AlCuCo in I4mm, #107 was studied in PBE, where its average volume per atom equals 12.0 Å3/atom.

Experiment gives TiO2 (P42/mnm) a volume of 10.41 Å³/atom (diffraction). bronze-phase titanium dioxide was studied in r2SCAN, where its average volume per atom equals 11.9 Å3/atom.

Mo2WS6 in Cm, #8 was studied in MACE-MPA-0+D3(BJ) (machine-learned potential), where its average volume per atom equals 17.6 Å3/atom.

ZnBaAsF in P4/nmm, #129 was studied in LDA, where its average volume per atom equals 20.0 Å3/atom.

Experimentally, Na2MnCl4 (Pbam) has a volume of 22.66 Å³/atom (diffraction). Na2MnCl4 in Pbam was studied in MACE-MPA-0 (machine-learned potential), where its average volume per atom equals 23.4 Å3/atom.

In experiments on MgSiO3 (Pnma), the volume is 8.14 Å³/atom (298 K, diffraction). Within LDA, bridgmanite (MgSiO3) in Pnma is found to have an average volume per atom of 8.0 Å3/atom.

Within PET-MAD-S 1.6+D3(BJ) (machine-learned potential), ZnPbSe2 in R3m, #160 is found to have an average volume per atom of 28.8 Å3/atom.

Sn2SiGeS4Se4 in C2 was studied in MACE-MPA-0 (machine-learned potential), where its average volume per atom equals 28.6 Å3/atom.

Within PBE+D3(BJ), Sn4Se3S5 in Cm, #8 is found to have an average volume per atom of 23.6 Å3/atom.

NaAgO2 in C2/m was studied in MACE-MPA-0 (machine-learned potential), where its average volume per atom equals 13.7 Å3/atom.

Within PBE, PbSn2Ge8Si3 in Cm, #8 is found to have an average volume per atom of 25.8 Å3/atom.

In2Ga3AlAs6 in Cm was studied in PET-OMat-S (machine-learned potential), where its average volume per atom equals 25.7 Å3/atom.

luzonite-type Ga3AlAs4 was studied in PET-MAD-S 1.6 (machine-learned potential), where its average volume per atom equals 22.8 Å3/atom.

Within PBE+D3(BJ), ZrHfS4 in P2/m, #10 is found to have an average volume per atom of 21.7 Å3/atom.

Within revPBE, Cd3ZnO4 in P-43m, #215 is found to have an average volume per atom of 16.0 Å3/atom.

Within PBE+D3(BJ), MoWSTe2Se in Pmn2_1, #31 is found to have an average volume per atom of 21.4 Å3/atom.

Within PBE, Ag3InBi2O6 in C2/m is found to have an average volume per atom of 17.7 Å3/atom.

Within r2SCAN, Al2MnSc5C2 in I4/mmm, #139 is found to have an average volume per atom of 17.4 Å3/atom.

Experiment gives InS (Pnnm) a volume of 23.29 Å³/atom (diffraction). InS in C2/m was studied in PBE+D3(BJ), where its average volume per atom equals 22.9 Å3/atom.

Sn3ZrO8 in I-42m, #121 was studied in PBE, where its average volume per atom equals 11.9 Å3/atom.

ZnY2Se4 in Fd-3m, #227 was studied in PBE, where its average volume per atom equals 27.3 Å3/atom.

In experiments on NiGe (Pnma), the volume is 13.40 Å³/atom (diffraction). Within PBEsol, orthorhombic nickel germanide is found to have an average volume per atom of 13.1 Å3/atom.

ZnCd3S4 in Cm, #8 was studied in PET-OMat-S (machine-learned potential), where its average volume per atom equals 24.6 Å3/atom.

Mo3Se2S4 in P1, #1 was studied in PBE+D3(BJ), where its average volume per atom equals 18.1 Å3/atom.